Pd<sub>3</sub>Al in Pm-3m, No. 221, lattice fixed to that of Pd<sub>3</sub>In | HSE | D(E) averaged from about 0.2 eV below to about 0.2 eV above E<sub>F</sub>: 0.575 states/eV per atom | average Fermi velocity: 4.413 10⁵ m/s
CdZnGe2SbP3 in P1, at 8 GPa | r²SCAN | mean atomic volume: 21.1 A^3/atom
Ni<sub>2</sub>Te in P6<sub>3</sub>/mmc, No. 194 | GGA-PBEsol (remark: without LO-TO splitting) | highest Γ-point phonon frequency: 237 1/cm
AlTe in P63/mmc | HSE06+D3(BJ) | D(E) averaged from about 0.2 eV below to about 0.2 eV above E<sub>F</sub>: 0.317 states/eV per atom | average Fermi velocity: 7.615 10⁵ m/s
ZrPtGe in P6<sub>3</sub>mc, No. 186 | PET-OMAD-S (machine-learned potential) | G<sub>Hill</sub>: 58.37 GPa | Young's modulus E in the Hill approximation: 154.7 GPa | single-crystal elastic constant C11: 245.8 GPa | single-crystal elastic constant C12: 159.9 GPa | single-crystal elastic constant C13: 91.26 GPa | single-crystal elastic constant C33: 189.8 GPa
ordered Cd<sub>0.4</sub>Hg<sub>0.4</sub>Zn<sub>0.2</sub>Se in Imm2, No. 44 | Stillinger-Weber (force field) | G<sub>Hill</sub>: 24.72 GPa | Young's modulus E in the Hill approximation: 64.50 GPa | isotropic Poisson ratio (VRH): 0.304 | isotropic aggregate V<sub>P</sub>: 3.614 km s⁻¹ | transverse acoustic velocity v<sub>T</sub> in polycrystalline form: 1.917 km s⁻¹ | Debye characteristic temperature from elastic data: 213.1 K
HfTiNbN<sub>3</sub> in I4mm, No. 107 | GGA-PBEsol | single-crystal elastic constant C33: 509.7 GPa | single-crystal elastic constant C44: 115.2 GPa | unscreened plasma energy averaged over polarisation directions: 7.400 eV | intraband plasma energy for polarisation parallel to the basal plane: 8.806 eV | c-axis unscreened plasma energy: 3.032 eV | ρ × λ (directional average): 7.208 10⁻¹⁶ Ω m²
Cs2Rb2HFBr2 in P2/m | r²SCAN | mean atomic volume: 35.4 A^3/atom
K<sub>2</sub>AlH<sub>5</sub> in P4/mmm, No. 123 | r2SCAN+D3(BJ) | static dielectric constant κ: 6.2
β-Cu<sub>2</sub>HgI<sub>4</sub> | rVV10 | mean atomic volume: 33.6 A^3/atom; vs experiment: volume = 32.45 Å³/atom (diffraction)
ordered MgS<sub>0.5</sub>Te<sub>0.5</sub> in P3m1, No. 156 | GGA-PBEsol | calculated density: 3.144 g/cm^3 | mean nearest-neighbor separation: 2.532 angstrom | cell parameter a: 4.278 angstrom | c: 6.939 angstrom | average Mg-site bond length (4 nearest neighbors): 2.624 angstrom
Cu<sub>2</sub>AlBSe<sub>4</sub> in I-4, No. 82, -3% uniaxial deformation along [001] | HSE | theoretical E<sub>g</sub>^dir: 2.518 eV | strain energy: 3.515 meV per atom | uniaxial tensile stress (negative in compression): -1.866 GPa